{"formula": "PdAuAl₄", "sg": "P4/mmm", "xc": "DFT (PBEsol)", "volume per atom [Å³/atom]": 17.5}
{"formula": "Mn2HfWO8", "sg": "Cmmm", "case": "(010) surface, 7.0 Å film", "xc": "HSEsol", "remark": "not the ground state", "E_vac − E_CBM [eV]": 5.00}
{"formula": "Pd₅Ni", "sg": "R32", "xc": "DFT (PBEsol)", "lowest q = 0 optical phonon frequency ν_opt (minus sign if imaginary) [cm-1]": 77.49}
{"formula": "KTaO₃", "sg": "R3̄", "case": "(112̄0)-oriented surface, 10.9 Å film", "xc": "r2SCAN meta-GGA", "theoretical smallest direct gap [eV]": 5.021, "experiment": "bulk KTaO3 (Pm-3m): smallest direct gap 4.35 eV (single crystal, spectroscopic ellipsometry)"}
{"formula": "Nb₂CSb", "sg": "R3̄m", "case": "(112̄0)-oriented surface, 11.4 Å film", "xc": "HSE06 hybrid DFT", "theoretical E_g [eV]": 0.00}
{"formula": "In₂PAs", "sg": "Pmn2₁", "case": "Ge substituting for In (next to 4 As), 1 in 16", "xc": "HSE06 hybrid DFT", "theoretical widest DOS gap near the Fermi level E_F [eV]": 0.468, "theoretical highest occupied to lowest unoccupied eigenvalue gap [eV]": 0.000}
{"formula": "Ba₂CdAsBi", "sg": "Cmc2₁", "xc": "DFT (PBEsol)", "volume per atom [Å³/atom]": 34.7}
{"formula": "Zr₃SiO", "sg": "Cmcm", "xc": "r2SCAN meta-GGA", "lattice parameter a [Å]": 3.507, "lattice constant b [Å]": 11.06, "c-axis length [Å]": 8.507}